With r2SCAN+rVV10, we obtain for Ni₂Te₄Br (R3̄m) a sliding barrier ΔE_slide of 6.18 meV Å⁻² and a sliding energy barrier (higher value if there are two interlayer gaps) of 6.18 meV Å⁻². In experiments on YMnO3 (Pnma), the static permittivity is 20 (film, 150 nm, along b, capacitance at 100 kHz). With r2SCAN, with HSE06's ε∞, we obtain for orthorhombic YMnO₃ (Pnma) a static dielectric constant ε0 of 18. With r2SCANh, we obtain for Lu₆In₅BO₁₈ (Cm) a net magnetic moment μ of 0.0 Bohr magnetons per atom. With DFT (r2SCAN), we obtain for CrB-type ZrSi a bulk modulus B0 of 150 GPa.